First-principles data

PET-OMat-S (machine-learned potential) gives Pd6Ag5Bi (Cmmm, orthorhombic) (remark: without LO-TO splitting) an ω_max(Γ) of 181 cm^-1. PBEsol gives an Al_Sn center (site 1 of 2) in Mn2FeSn3 (Cmmm, orthorhombic) (1 out of 18) a D(E) averaged from about 0.4 eV below to about 0.4 eV above EF of 0.525 states/eV per atom, a spin polarization near the Fermi level of -35.13 %, a total magnetic moment per cell of 35.77 Bohr magnetons and a largest atomic spin magnetic moment of 2.332 Bohr magnetons. PBEsol predicts that Ba2LaO3 (Immm, orthorhombic) has an atomic volume of 19.1 A^3/atom. BLYP gives the (10-10) CoPdSn2 surface (P-3m1, trigonal) (13.6 Å slab) (remark: doubtful: it includes the strain energy of another functional's geometry) a γ_surf of 0.64 J m-2. r²SCAN gives NiRu2Cu2Al5 (Cm) a ΔHf of -0.37 eV per atom. HSE06 gives a (111) film of CmPd3 (about 7 Å thick) (remark: not the ground state) a net spin moment of 1.80 μB/atom. r²SCAN+SOC gives In substituting for Sn (site 1 of 3) in Sr2Cu3ZnSn4 (C222) (1 in 12) a D(E) averaged from about 0.4 eV below to about 0.4 eV above EF of 0.342 states/eV per atom. PBEsol gives a Bi_Sb center (site 3 of 3) in Mo2Sb3 (C2/m, monoclinic) (1 out of 18) a ΔE_sub of 0.68 eV. OFR2 gives a neutral Kr interstitial in Y2PtPd5 (Pbam) (32-atom cell, from the pure elements) (remark: doubtful: it includes the strain energy of another functional's geometry) a defect formation enthalpy ΔHf of 8.35 eV. HSE06 gives Nb6AgHg3 (Amm2) a ΔHf of 0.07 eV per atom. HSE03 predicts that KVS2O8 (C2/m, monoclinic) has a calculated highest occupied to lowest unoccupied eigenvalue gap of 2.514 eV and a largest atomic spin magnetic moment of 1.675 Bohr magnetons. Experimentally, Sn3O4 (P21/c) has a band gap of 2.46 eV (powder, nanostructure, UV-vis diffuse reflectance). TASK gives Sn3O4 (P21/c) a calculated energy band gap of 2.81 eV. HSE06@PBE gives the (100) theta-Al2O3 surface (11.5 Å slab) a valence band maximum below the vacuum level of 8.25 eV. LDA gives the (11-20) InGaTe surface (P3m1, trigonal) (6.2 Å slab) a D(E) averaged from about 0.2 eV below to about 0.2 eV above EF of 0.190 states/eV per atom. LDA gives LiYI4 (P2/m) a ΔHf of -1.72 eV per atom. MACE-MPA-0 (machine-learned potential) predicts that HfTi2Te4Se2 (C2/c, monoclinic) (remark: doubtful: it includes the strain energy of another functional's geometry) has a mixing enthalpy with respect to P-31c HfTi2Se6 and P-31c HfTi2Te6 of -6.507 meV/atom. HSE06 predicts that the (11-20) surface of MgHg3ZnTe5 (R3m) (9.1 Å film) has a valence band maximum below the vacuum level of 5.57 eV. PBEsol predicts that a Va_Pt (q = 0) center in Y2PtNiC (P4/mmm, tetragonal) (simulation box of 30 atoms) has a D(E) averaged from about 0.4 eV below to about 0.4 eV above EF of 0.525 states/eV per atom. r²SCAN predicts that Pb3Cd3S4Se2 (Cm) has a cell parameter a of 15.27 Å, a unit-cell edge length b of 4.466 Å and a lattice parameter c of 10.58 Å. HSE06 gives a Va_Bi (q = 0) center in Ti6PdBi (Pm-3, cubic) (simulation box of 32 atoms) a D(E) averaged from about 0.4 eV below to about 0.4 eV above EF of 0.786 states/eV per atom. r²SCAN+SOC predicts that Nb4SnC2S (P-6m2, hexagonal) has a D(E) averaged from about 0.2 eV below to about 0.2 eV above EF of 0.418 states/eV per atom. HSEsol predicts that a 2D form of Mn2SSe2 (R-3m, rhombohedral) (number of layers: 2) has a net spin moment of 1.60 μB/atom. PBEsol gives a neutral As vacancy (site 2 of 6) in GaAl6PAs6 (R3m) (42-atom cell, from the pure elements) a defect formation enthalpy ΔHf of 3.83 eV. r²SCAN gives CuIrS2 (C2/m, monoclinic) a harmonic average of the effective mass of holes over crystal directions of 0.908 m0.